First-principles data

At the GGA-PBE level, cubic LaAlO3 (space group Pm-3m) (-3% uniaxial strain along [110]) shows a mean electron effective mass of 0.54 electron masses. According to vdW-DF, TiSn2S3Se3 (space group P3m1) (-2.4% (0001) biaxial strain, out-of-plane dimension fixed) has a computed band gap of 0.00 eV. Experimentally, H4CoO2Cl2 (C2/m) has a saturation moment per atom of 0.3333 μB (in a saturating field, 4 K, magnetization). At the r2SCAN meta-GGA level, H4CoO2Cl2 (space group C2/m) shows a net magnetic moment of 0.33 μB per atom. When SiC (3-layer polytype, F-43m) is measured, the highest zone-centre phonon is 795 cm⁻¹ (Raman). At the GGA-PBEsol level, SiC (space group P3m1) (remark: without LO-TO splitting) shows a highest zone-center phonon frequency of 909 cm⁻¹. According to r2SCAN meta-GGA, ordered In0.5Ga0.5As0.5Sb0.5 (space group R3m) (remark: doubtful: it includes the strain energy of another functional's geometry) has a formation energy of -0.32 eV per atom. At the GGA-PBEsol level, MgCd3Zn3Se7 (space group R3m) (+4.5% (0001) biaxial strain, out-of-plane dimension fixed) shows a hole mass (harmonic mean over directions) of 0.765 m_e, an energy relative to the unstrained cell of 34.74 meV/atom and a mean in-plane stress, positive in tension of 4.611 GPa. According to GGA-PBEsol, LiAg7O4 (space group C2/m) (biaxially strained by +3% in the (100) plane) has a lattice constant a of 6.056 Å, a lattice constant b of 6.999 Å, a lattice constant c of 9.409 Å, a density of 6.879 g/cm³, a mean distance to the nearest neighbour of 1.984 Å and a shortest distance from Ag to its first shell of neighbours of 2.035 Å. According to GW (G0W0@PBE), HfSiC2 (space group R3m) has a computed smallest direct gap of 1.693 eV. At the GFN1-xTB (tight binding) level, In3GaN4 (space group Cm) (+2.4% biaxial strain in the (001) plane, other dimensions held) shows an energy relative to the unstrained cell of 10.25 meV/atom and a mean in-plane stress, positive in tension of 4.003 GPa. At the GGA-PBE level, TaSi7C8 (space group R3m) shows a density of 4.475 g/cm³, a mean distance to the nearest neighbour of 1.913 Å, a lattice constant a of 3.127 Å, a lattice constant c of 62.28 Å and a mean distance from the Ta site to its 4 nearest neighbours of 2.073 Å. According to GGA-PBEsol, In2GaTe2Se (space group Immm) (1 GPa) has a volume of 25.8 Å³ per atom. According to GLLB-SC, a 2D sheet of ordered In0.5Ga0.5S0.25Se0.75 (biaxially strained in plane by +1.5%) (remark: doubtful) has a hole mass (harmonic mean over directions) of 4.525 m_e. At the GGA-PBE level, a 2D sheet of ordered Cd0.5Mg0.5Br2 shows an electron affinity of 3.85 eV. According to GGA-PBE, Al3PAsSb (space group P3m1) has a shear modulus (Hill average) of 36.92 GPa, a Young's modulus (Hill average) of 92.72 GPa, an elastic constant C11 of 117.7 GPa, an elastic constant C12 of 37.52 GPa and an elastic constant C13 of 32.12 GPa. At the GGA-PBE level, Cd7SSe2Te4 (space group Cm) shows a lattice constant a of 32.38 Å, a lattice constant b of 4.528 Å, a lattice constant c of 6.375 Å, a density of 5.389 g/cm³, a mean distance to the nearest neighbour of 2.707 Å and a β of the conventional cell of 101.3 °. At the GGA-PBE level, HfTiO4 (space group P21212) (-2% biaxial strain in the (001) plane) (remark: doubtful) shows an energy relative to the unstrained cell of 9.720 meV/atom. According to DFT-LDA, defect chalcopyrite ZnIn2Te4 (+1% (001) biaxial strain, out-of-plane dimension fixed) has an energy relative to the unstrained cell of 1.389 meV/atom and a mean in-plane stress, positive in tension of 0.718 GPa. According to GGA-PBE, ordered InP0.5As0.5 (space group Cm) (uniaxial strain ε = -2% along [100]) has a lattice constant a of 21.86 Å, a lattice constant b of 4.330 Å, a lattice constant c of 7.418 Å, a density of 5.019 g/cm³, a mean distance to the nearest neighbour of 2.601 Å and a shortest distance from P to its first shell of neighbours of 2.568 Å. According to r²SCAN+rVV10, Cd4SSeTe2 (space group P2/m) has a density of states within about 0.2 eV of the Fermi level of 0.211 states/eV per atom. According to PBE+D3(BJ), α-CaAlF5 (space group C2/c) (+4.5% shear strain between [001] and [010]) has an energy relative to the unstrained cell of 4.706 meV/atom and a shear stress of 2.449 GPa. At the GGA-PBE level, Al2PAs (space group P-4m2) (+1.5% shear strain between [100] and [001]) shows a lowest optical phonon at the zone centre (negative if imaginary) of 121.0 cm⁻¹, a mean electronic relative permittivity of 8.803 and a long-wavelength refractive index (mean over directions) of 2.967. According to r2SCAN meta-GGA, Ag2NiSn (space group Pm) (biaxially strained by +2.25% in the (001) plane) has a density of states within about 0.2 eV of the Fermi level of 0.391 states/eV per atom, an energy relative to the unstrained cell of 5.638 meV/atom and a mean in-plane stress, positive in tension of 2.279 GPa. According to GGA-PBE, Sn3N2P2 (space group Pm) has a formation energy of 0.30 eV per atom. According to PET-OMat-S (machine-learned potential), Ba2FeNbO6 (space group P4/mmm) (biaxially strained by +1% in the (001) plane) has a volume of 14.1 Å³ per atom. At the r2SCAN meta-GGA level, Rb4PCl (space group P-6m2) (remark: doubtful: it includes the strain energy of another functional's geometry) shows a formation energy of -0.85 eV per atom. At the r2SCAN meta-GGA level, RuCu9Al2 (space group P-3m1) (2.5 GPa) shows a change in volume of -1.445 %. According to HSE06 hybrid DFT, a 2D sheet of SnSc2Te4 has a computed band gap of 0.93 eV. According to DFT-LDA, K3NaCuCl6 (space group R-3m) has a density of states within about 0.4 eV of the Fermi level of 0.353 states/eV per atom and a largest spin moment on one atom of 0.399 μB. At the RPBE level, GeSi2O6 (space group C2) (remark: doubtful) shows a hole mass (harmonic mean over directions) of 3.540 m_e. At the GGA-PBE level, ordered Ge2.5Si0.5N4 (space group I-4) shows a mean electron effective mass of 0.24 electron masses. According to r2SCAN meta-GGA, BaPbZr2O6 (space group Pmm2) has a lowest optical phonon at the zone centre (negative if imaginary) of 40.52 cm⁻¹, a mean electronic relative permittivity of 4.949 and a long-wavelength refractive index (mean over directions) of 2.224. According to CHGNet 0.3.0 (machine-learned potential), ordered GeTe0.5Se0.5 (space group R3m) (biaxially strained by -1% in the (0001) plane) has a volume of 25.6 Å³ per atom.